Simulation summary

Crystal	Symmetry	Case	lab value	Method	Remark	Result
Mg₄Ag₃Ga	P4/mmm	-	-	PBEsol	-	density of states within about 0.4 eV of the Fermi level 0.304 states/eV per atom
NiAsO₄	I4₁md	-	-	HSE06	doubtful: it includes the strain energy of another functional's geometry	formation energy -1.13 eV/atom
Sc₂AuGa₃	P3m1	-	-	TM	-	density of states within about 0.4 eV of the Fermi level 0.318 states/eV per atom
Sc₂VAlO₆	R3	Si dopant on an Al site (Si_Al), 1 of 4 replaced	-	PBEsol	-	substitution energy 1.41 eV
BaAuZnIn	R3m	-	-	r²SCAN	-	formation energy -0.50 eV/atom
Zr₂FeSi₂	C2/m	-	-	PBEsol	without LO-TO splitting	highest zone-center phonon 453 cm-1
TaMnFeSn	F-43m	-	-	RS-DDH	-	calculated widest gap near the Fermi level 0.746 eV; calculated gap between filled and empty levels 0.746 eV
SrMoF₆	R-3	Bi dopant on a Mo site (Bi_Mo), 1 of 4 replaced	-	HSE06	-	density of states within about 0.4 eV of the Fermi level 0.134 states/eV per atom; spin polarisation near the Fermi level 99.99 %; net spin moment of the cell 5 μB; largest spin moment on one atom 1.054 μB
BaMg₂AuAg	I4mm	(100) surface, 6.7 Å slab	-	HSEsol	-	work function 3.26 eV
YCoAl₅	P4/mmm	-	-	rVV10	doubtful: it includes the strain energy of another functional's geometry	formation energy -0.46 eV/atom
CoNi₄	I4/m	-	-	HSE06	doubtful: it includes the strain energy of another functional's geometry	formation energy -0.10 eV/atom
Ag₂TeS	Cmc2₁	(110) surface, 4.1 Å slab	-	sX-LDA	-	calculated smallest direct gap 2.231 eV
In₅P₃As₂	C2	-	In5P3As2 (alloy, F-43m): band gap 0.93 eV (film, 4 K, photoluminescence)	HSE06	-	calculated widest gap near the Fermi level 1.079 eV; calculated gap between filled and empty levels 1.079 eV
Sc₅Bi₄Te	I4/m	(110) surface, 13.2 Å slab	-	HISS	-	calculated band gap 0.00 eV
Cd₅ZnSe₆	P3m1	neutral Se-site vacancy (V_Se) (site 1 of 6), supercell of 36 atoms	-	DD-r²SCANH	-	calculated widest gap near the Fermi level 1.907 eV; calculated gap between filled and empty levels 1.907 eV
MoFe2Pt3	P4/mmm	(110) surface, 3.8 Å film	-	LDA	-	spin polarisation near the Fermi level -35.28 %; largest spin moment on one atom 3.099 μB
Cu₂CdIn₂Se₅	Cm	(010) surface, 8.3 Å slab	-	HSE12	doubtful: it includes the strain energy of another functional's geometry	surface energy 0.37 J/m2
InAlSe₂	C2/c	(001) surface, 9.8 Å slab	-	BLYP	doubtful: it includes the strain energy of another functional's geometry	surface energy 0.30 J/m2
Sr₂CaAu₂	P4/mbm	(100) surface, 12.1 Å slab	-	MS-PBEl	-	calculated band gap 0.00 eV
Hf₃Ta₄TiSi₄	Amm2	-	-	MACE-MPA-0 (machine-learned potential)	-	transverse speed of sound in a polycrystal 2.824 km/s; elastic Debye temperature 364.5 K
In₃GaAl₄Sb₈	Pm	neutral In-site vacancy (V_In) (site 3 of 3), 32-atom cell, μi = μi(pure element)	-	PBEsol	-	formation energy 2.08 eV
ScHfPd6	P63/mmc	-	-	r²SCAN+SOC	-	density of states within about 0.4 eV of the Fermi level 0.432 states/eV per atom
MgCuP	P6₃mc	(11-20) surface, 5.9 Å slab	-	HSE06	doubtful: the cells may differ in a second way, such as a distortion that only some of them made, so their differences needn't come from the stated change	ionization potential 5.16 eV
Cd3Zn4S7	Cm	-	-	r²SCAN+D3(BJ)-ATM	-	calculated widest gap near the Fermi level 2.027 eV; calculated gap between filled and empty levels 2.027 eV